Compound	Space group	System	Method	Remark	Result	measured
nickel orthosilicate spinel	-	-0.5% [111] uniaxial strain	PET-OMat-S (machine-learned potential)	-	V/N 9.5 Å3/atom	unstrained Ni2SiO4 (Fd-3m): volume 9.30 Å³/atom (296 K, diffraction)
pyrite-type silica	-	-	DFT-r2SCAN	-	bulk modulus B 351 GPa	SiO2 (amorphous): bulk modulus 36.5 GPa (isothermal)
monoclinic Cs2CoSeSF	Cm	+2% strain along [11-20], no Poisson relaxation	DFT-HSE06	doubtful	direction-averaged hole mass m_h (harmonic mean) 1.252 mₑ	-
orthorhombic Ca2MgRu2	Immm	-	DFT-r2SCAN	without LO-TO splitting	highest phonon wavenumber at q = 0 (without LO–TO splitting) 321 cm⁻¹	-
monoclinic Sr2Ca2Sn3GeN4	Pm	-	MS-B86bl	doubtful: it includes the strain energy of another functional's geometry	formation energy from the elements -0.43 eV/atom	-
trigonal K2AgF3	P-3m1	-	PET-MAD-S 1.6+D3(BJ) (machine-learned potential)	-	elastic stiffness coefficient c44 12.29 GPa; Poisson's ratio (Voigt–Reuss–Hill average) 0.387; speed of sound (longitudinal, polycrystalline) 3.978 km s⁻¹; v_t (polycrystal) 1.707 km s⁻¹; Debye temperature from elastic constants 223.4 K	-
cubic Ca2HfMoO6	Fm-3m	-	AM05	doubtful: it includes the strain energy of another functional's geometry	formation energy from the elements -2.68 eV/atom	-
CuSnSb2	I-42d	at 1.5 GPa	DFT-r2SCAN	-	near-Fermi-level density of states (DOS, window half-width ≈ 0.2 eV) 0.494 states/eV per atom	-
orthorhombic HfTi3C2N2	Pmmm	-	DFT-r2SCAN	-	a 3.099 angstrom; cell length b 4.342 angstrom; cell length c 6.213 angstrom; crystal density 7.431 g/cm^3; ⟨d_NN⟩ 2.154 angstrom; shortest C–X distance (X in the first shell) 2.155 angstrom	-
tetragonal HgCu5	P4/mmm	-	DFT-HSE06	-	theoretical band gap 0.00 eV	-
monoclinic Hf8Ir4As3P	Cm	-	DFT-HSE06	-	theoretical band gap 0.00 eV	-
Mg2Ta2O7	C2/m	-	GAM	-	electron effective mass m* 1.96 mₑ	-
InBN2	P-3m1	-	DFT-r2SCAN	doubtful: it relaxed to a cell whose proportions differ from the given one's by over 8%	lowest zone-center optical phonon frequency (negative if imaginary) -465.3 cm⁻¹	-
rhombohedral Fe3Sn2	R-3m	biaxial ε_∥ = -1.5%, (0001) plane	PBEsol+DMFT	-	largest persistent d-electron local moment in the paramagnet 1.453 μ_B; maximum instantaneous local moment of a d shell 2.143 μ_B; mass enhancement factor 3.572	-
C10Br8N2	P21/c	-	r²SCAN+rVV10+SOC	-	V/N 20.4 Å3/atom	-
Hf3ZrC2Te2	P3m1	-	DFT-HSE06	-	formation energy from the elements -1.00 eV/atom	-